{"compound": "GeHf2", "space_group": "I4/mcm, no. 140", "system": "point defect K_Hf, 1 of 16 replaced", "method": "hybrid DFT (HSE06)", "density of states within about 0.4 eV of the Fermi level [states/eV per atom]": 0.472}
{"compound": "Ag2CdS2Se2Sn", "space_group": "Fmm2, no. 42", "system": "point defect Zn_Ag, 12.5% Zn-doped", "method": "hybrid DFT (HSE06)", "remark": "doubtful", "calculated widest gap near the Fermi level [eV]": 0.715}
{"compound": "NiPd6Ti", "space_group": "P4/mmm, no. 123", "method": "DFT (PBEsol)", "lattice constant a [Å]": 5.415, "lattice constant c [Å]": 3.830}
{"compound": "INb3Se12", "space_group": "P4/mnc, no. 128", "method": "HISS", "volume [Å³/atom]": 28.5, "measured": "volume 26.91 Å³/atom (diffraction)"}
{"compound": "TiVW4N6", "space_group": "Pm", "method": "TASK", "density of states within about 0.4 eV of the Fermi level [states/eV per atom]": 0.411}
{"compound": "RbLuO2", "space_group": "P63/mmc", "system": "neutral Rb vacancy, 32-atom cell, from the pure elements", "method": "DFT (r2SCAN)", "formation energy [eV]": 2.97}
{"compound": "MgCd2ZnO4", "space_group": "Cm", "system": "In substituting for Mg (site 1 of 2), 1 in 4", "method": "hybrid DFT (HSE06)", "calculated widest gap near the Fermi level [eV]": 1.500, "calculated gap between filled and empty levels [eV]": 0.000}
{"compound": "Cr3Si-type Mo3Sn", "system": "point defect Pt_Mo, 1 of 24 replaced", "method": "DFT (PBEsol)", "substitution energy [eV]": 0.70}
{"compound": "Hf5Te4", "space_group": "I4/m, no. 87", "system": "point defect Mn_Hf (13-fold site), 1 of 15 replaced", "method": "DFT (r2SCAN)", "density of states within about 0.4 eV of the Fermi level [states/eV per atom]": 0.574, "spin polarisation near the Fermi level [%]": 3.24, "net spin moment of the cell [μB]": 2.981, "largest spin moment on one atom [μB]": 4.078}
{"compound": "Ge2IrLaMg", "space_group": "I-4m2, no. 119", "system": "(100) surface, 10.4 Å thick film", "method": "hybrid DFT (HSE06)", "remark": "doubtful: it includes the strain energy of another functional's geometry", "surface energy [J/m2]": 1.36}
{"compound": "Mg2Si", "space_group": "P-62m, no. 189", "system": "point defect Al_Si (site 2 of 2), 1 of 18 replaced", "method": "DFT (PBEsol)", "density of states within about 0.4 eV of the Fermi level [states/eV per atom]": 0.252}
{"compound": "Ba3Ta4O12", "space_group": "Im-3m", "method": "DFT (PBEsol)", "density of states within about 0.4 eV of the Fermi level [states/eV per atom]": 0.172, "shear modulus (Hill average) [GPa]": 118.0, "Young's modulus (Hill average) [GPa]": 296.3, "elastic constant C11 [GPa]": 418.9, "elastic constant C12 [GPa]": 94.33, "elastic constant C44 [GPa]": 95.07}
{"compound": "Cu4Ni4Pd", "space_group": "I4/mmm, no. 139", "method": "optPBE-vdW", "density of states within about 0.2 eV of the Fermi level [states/eV per atom]": 1.120, "spin polarisation near the Fermi level [%]": -41.70, "largest spin moment on one atom [μB]": 0.261}
{"compound": "AlCTa2 MAX phase", "space_group": "P6_3/mmc, no. 194", "system": "point defect Fe_Al, 1 of 8 replaced", "method": "hybrid DFT (HSE06)", "density of states within about 0.4 eV of the Fermi level [states/eV per atom]": 0.267, "spin polarisation near the Fermi level [%]": -1.57, "largest spin moment on one atom [μB]": 3.368}
{"compound": "C2GeSi3", "space_group": "Pmn2_1, no. 31", "system": "(110) surface, 8.9 Å thick film", "method": "PET-OMat-S (machine-learned potential)", "surface energy [J/m2]": 1.48}
{"compound": "Ir2S3", "space_group": "Pbcn, no. 60", "system": "(010) surface, 12.0 Å thick film", "method": "DFT (PBEsol)", "electron affinity [eV]": 5.28}
{"compound": "GeNiV", "space_group": "Pnma, no. 62", "system": "(110) surface, 9.3 Å thick film", "method": "DFT (PBEsol)", "density of states within about 0.2 eV of the Fermi level [states/eV per atom]": 0.971}
{"compound": "Pt3In", "space_group": "I4/mmm", "method": "PET-OMat-S (machine-learned potential)", "volume [Å³/atom]": 16.7, "measured": "Pt3In (Pm-3m): volume 15.86 Å³/atom (diffraction)"}
{"compound": "CoNi4", "space_group": "R-3m, no. 166", "system": "(10-11) surface, 6.3 Å thick film", "method": "DFT (PBEsol)", "work function [eV]": 4.88}
{"compound": "Fe4Te3SeS4", "space_group": "Cm", "method": "DFT (r2SCAN)", "calculated band gap [eV]": 0.00}
{"compound": "Mo6V", "space_group": "R-3m, no. 166", "system": "neutral antisite vanadium on the Mo sublattice (next to 8 Mo), in the molybdenum-rich limit, using a cell of 28 atoms", "method": "MACE-MPA-0 (machine-learned potential)", "formation energy [eV]": 0.12}
{"compound": "Pb3Sn2SeTe4", "space_group": "I4/mmm", "system": "(110) surface, 12.6 Å film", "method": "DFT (r2SCAN)", "surface energy [J/m2]": 0.16}
{"compound": "BiAlTe3", "space_group": "P21/m", "system": "(110) surface, 11.1 Å film", "method": "PET-OMat-S (machine-learned potential)", "surface energy [J/m2]": 0.16}
{"compound": "AgCu5P", "space_group": "P4/mmm, no. 123", "system": "point defect Ag_Cu× (12-fold site), 28-atom supercell, elemental reference states", "method": "DFT (PBEsol)", "formation energy [eV]": 0.12}
{"compound": "LaP5Y4", "space_group": "Immm, no. 71", "system": "(001) surface, 10.0 Å thick film", "method": "EV93", "calculated band gap [eV]": 0.00}
{"compound": "PdSe2", "space_group": "Pa-3, no. 205", "method": "r2SCAN+D3(BJ)-ATM+SOC", "density of states within about 0.4 eV of the Fermi level [states/eV per atom]": 0.555}
{"compound": "Mg2S3Se3Zn4", "space_group": "Pm, no. 6", "method": "DFT (r2SCAN)", "lattice constant a [Å]": 6.893, "lattice constant b [Å]": 3.976, "lattice constant c [Å]": 9.716}
{"compound": "Hf3P18W2Zr13", "space_group": "C2, no. 5", "system": "near configuration", "method": "DFT (PBEsol)", "remark": "doubtful", "interaction energy of the pair (negative for attraction) [eV]": -0.115}
{"compound": "Ti2Rh9Cu", "space_group": "P4/mmm", "system": "neutral Rh vacancy (site 1 of 4), 48-atom cell, from the pure elements", "method": "hybrid DFT (HSE06)", "remark": "doubtful: it includes the strain energy of another functional's geometry", "formation energy [eV]": 2.27}
{"compound": "AlMg2Pd", "space_group": "P6_3/mmc, no. 194", "system": "(0001) surface, 8.6 Å thick film", "method": "r2SCAN+SOC", "work function [eV]": 2.97}
{"compound": "Ni2SbSn", "space_group": "P-6m2, no. 187", "system": "point defect V_Sn×, simulation box of 32 atoms", "method": "hybrid DFT (HSE06)", "density of states within about 0.4 eV of the Fermi level [states/eV per atom]": 0.397}
{"compound": "CoSiTi", "space_group": "C2/m, no. 12", "method": "DFT (r2SCAN)", "density [g/cm³]": 5.239, "mean distance to the nearest neighbour [Å]": 2.374, "mean distance from Ti to its 10 nearest neighbours [Å]": 2.680}